DFT results

Within DFT (PBEsol), orthorhombic Nb4Ta5 (Fmmm) (-1.5% strain applied along the [010] axis) is found to have a volume of 18 Å3/atom.
GeSnC (Ima2) was studied in HSE06 hybrid DFT, where its volume equals 18 Å3/atom.
SnSiP2 (I-42d) was studied in PET-MAD-S 1.6 (machine-learned potential), where its volume equals 22 Å3/atom.
Cs2SnF6 (Fm-3m) was studied in DFT-LDA, where its volume equals 19 Å3/atom.
Within TM, rhombohedral MgB2GeO6 (R-3) (at 8 gigapascals) is found to have a volume of 8 Å3/atom.
orthorhombic InAuSr (Pnma) was studied in DFT (PBEsol), where its volume equals 25 Å3/atom.
tetragonal ZnFeTa4 (P4/mmm) was studied in HSE06 hybrid DFT, where its volume equals 16 Å3/atom.
alpha-Y2Si2O7 (+1% strain applied along the [001] axis) was studied in PET-OMAD-S (machine-learned potential), where its volume equals 12 Å3/atom. When unstrained Y2Si2O7 (P-1) is measured, the volume is 11.89 Å³/atom (diffraction).
ZnGa2Se4 (Fd-3m) (-1.5% uniaxial strain along [110]) was studied in r2SCAN meta-GGA, where its volume equals 22 Å3/atom.
Within r2SCAN+rVV10, tetragonal Ir3V (I4/mmm) is found to have a volume of 14 Å3/atom. As measured, Ir3V (Pm-3m) has a volume of 13.83 Å³/atom (diffraction).
Within HSE06 hybrid DFT, orthorhombic SrS3 (Aea2) ((001) biaxial strain, ε = +1.2%) is found to have a volume of 26 Å3/atom.
CdHg3S4 (R3m) (+1.2% uniaxial strain along [11-20]) was studied in DFT (PBEsol), where its volume equals 25 Å3/atom.
Within SevenNet-0 (machine-learned potential), cubic UNaK2Cl6 (Fm-3m) is found to have a volume of 33 Å3/atom.
Within r2SCAN meta-GGA, triclinic Sn2Ag5 (P-1) is found to have a volume of 19 Å3/atom.
Within r2SCAN meta-GGA, LaIrSbO6 (P312) is found to have a volume of 14 Å3/atom.
Within rVV10, orthorhombic CO2 (Pbcn) (at 4.5 gigapascals) is found to have a volume of 11 Å3/atom. When CO2 (Pa-3) at ambient pressure is measured, the volume is 14.82 Å³/atom (150 K, diffraction).